Computed values

hybrid DFT (HSE06) run on monoclinic Cu2HgSiSeS2Te (space group Cm) finished: average volume per atom = 22.5 Å³ per atom
rev-vdW-DF2 run on NbS2 (space group P-6m2), at 3 GPa finished: average volume per atom = 19.3 Å³ per atom
DFT (PBEsol) run on Sc3VRu4 (space group R-3m) finished: average volume per atom = 15.1 Å³ per atom
DFT (PBEsol) run on monoclinic Ga2Al3BAs6 (space group Cm), -1.2% (010) biaxial strain finished: average volume per atom = 21.0 Å³ per atom
DFT (r2SCAN) run on In2GaBP4 (space group Pmm2) finished: average volume per atom = 20.3 Å³ per atom
SOGGA11 run on chalcopyrite CuBSe2 (space group I-42d) finished: average volume per atom = 16.8 Å³ per atom
SevenNet-l3i5 (machine-learned potential) run on cubic ZrTa3 (space group Fm-3m) finished: average volume per atom = 19.4 Å³ per atom
MACE-MPA-0 (machine-learned potential) run on cubic Co21Ga2B6 (space group Fm-3m), at 2 gigapascals finished: average volume per atom = 9.8 Å³ per atom
DFT (r2SCAN) run on GeSi2C2Sn (space group I-4m2) finished: average volume per atom = 15.4 Å³ per atom
DFT (r2SCAN) run on rhombohedral ordered K0.5Na0.5Sr0.5Ca0.5Br3 (space group R3) finished: average volume per atom = 34.9 Å³ per atom
PET-MAD-S 1.6+D3(BJ) (machine-learned potential) run on C8H10N2 (space group P21/c) finished: average volume per atom = 8.8 Å³ per atom; vs experiment: volume = 9.35 Å³/atom (295 K, diffraction)
DFT (PBEsol) run on tetragonal NbMn2Fe (space group P4/mmm) finished: average volume per atom = 12.4 Å³ per atom
BLYP run on tetragonal SrZrO3 (space group I4/mcm) finished: average volume per atom = 14.7 Å³ per atom; vs experiment: SrZrO3 (Pnma): volume = 13.79 Å³/atom (diffraction)
DFT (PBEsol) run on tetragonal SrCaFeGeO6 (space group I-4m2) finished: average volume per atom = 10.8 Å³ per atom
PET-OMAD-S (machine-learned potential) run on orthorhombic Y7Ir2Te2 (space group Imm2) finished: average volume per atom = 25.9 Å³ per atom
hybrid DFT (HSE06) run on triclinic ordered FeSi4As1.5P2.5 (space group P1), 58% unlike-species pairs, P1 ordering finished: average volume per atom = 16.5 Å³ per atom
HSE06+D3(BJ) run on monoclinic C6H6N2OS2 (space group P2_1), at 1 gigapascals finished: average volume per atom = 10.6 Å³ per atom; vs experiment: C6H6N2OS2 (P21) at ambient pressure: volume = 11.79 Å³/atom (203 K, diffraction)
DFT (PBEsol) run on triclinic strontium acetylide (SrC2) (space group P-1), initialized in form 1 of P-1 finished: average volume per atom = 18.6 Å³ per atom; vs experiment: SrC2 (I4/mmm): volume = 19.09 Å³/atom (diffraction)
HSE12s run on L12 lanthanum tristannide finished: average volume per atom = 27.5 Å³ per atom; vs experiment: volume = 27.34 Å³/atom (diffraction)
SOGGA run on In5GaP5Sb (space group Pmm2) finished: average volume per atom = 25.5 Å³ per atom
DFT (PBEsol) run on rhombohedral Rb2K2CdBi2 (space group R-3m), -1% (10-10) biaxial strain finished: average volume per atom = 47.1 Å³ per atom
hybrid DFT (HSE06) run on cubic Ni2CuZn (space group Fm-3m) finished: average volume per atom = 11.4 Å³ per atom
optB88-vdW run on CaSe (space group P63/mmc) finished: average volume per atom = 26.7 Å³ per atom
DFT (r2SCAN) run on monoclinic Ba3Hg4Ge2 (space group C2/m) finished: average volume per atom = 31.1 Å³ per atom